First-principles data

TaTi$_5$Pt$_2$ in P$\bar{4}$m2 was studied in EAM (force field), where its V/N equals 17.4 Å³/atom.
Hf$_3$SnO$_8$ in R$\bar{3}$m (under 15 GPa pressure) was studied in PET-OMat-S+D3(BJ) (machine-learned potential), where its V/N equals 10.3 Å³/atom.
K$_3$TaSeTe$_3$ in R3m was studied in PET-OMat-S (machine-learned potential), where its V/N equals 39.3 Å³/atom.
Ru$_2$Ni$_6$Si$_3$Ge in Pm (+1% equibiaxial strain in (100)) was studied in PBEsol, where its V/N equals 11.6 Å³/atom.
Hf$_2$TaSe$_6$ in R$\bar{3}$ (-0.8% equibiaxial strain in (0001)) was studied in rev-vdW-DF2, where its V/N equals 23.3 Å³/atom.
Zr$_6$PdBi$_2$ in P$\bar{6}$2m was studied in r2SCAN-L, where its V/N equals 22.8 Å³/atom.
Cs4CrGeBr12 in R-3m (+1.5% uniaxial strain along [0001]) was studied in PBEsol, where its V/N equals 33.2 Å³/atom.
Within PBEsol, Mo$_2$Co$_3$ in R$\bar{3}$m is found to have a V/N of 12.5 Å³/atom.
Within PBEsol, InGa6N4Sb3 in Cm is found to have a V/N of 18.1 Å³/atom.
Within PBEsol, ZrNb$_3$CrN$_5$ in Imm2 is found to have a V/N of 10.4 Å³/atom.
Within HSE06, KRb3Li4Te4 in Pmm2 is found to have a V/N of 31.9 Å³/atom.
In experiments on unstrained Mo3Si (Pm-3n), the volume is 14.58 Å³/atom (diffraction). A15 trimolybdenum silicide (-1.5% equibiaxial strain in (001)) was studied in r2SCAN, where its V/N equals 14.3 Å³/atom.
CoReO4 in Cmmm was studied in r2SCAN, where its V/N equals 9.7 Å³/atom.
Ti2SiGe in Pmmm was studied in PBEsol, where its V/N equals 14.9 Å³/atom.
Cd$_4$SnSiO$_8$ in P3m1 was studied in SevenNet-l3i5+D3(BJ) (machine-learned potential), where its V/N equals 14.3 Å³/atom.
ScNbCoSi$_2$ in C2/m was studied in r2SCAN, where its V/N equals 14.8 Å³/atom.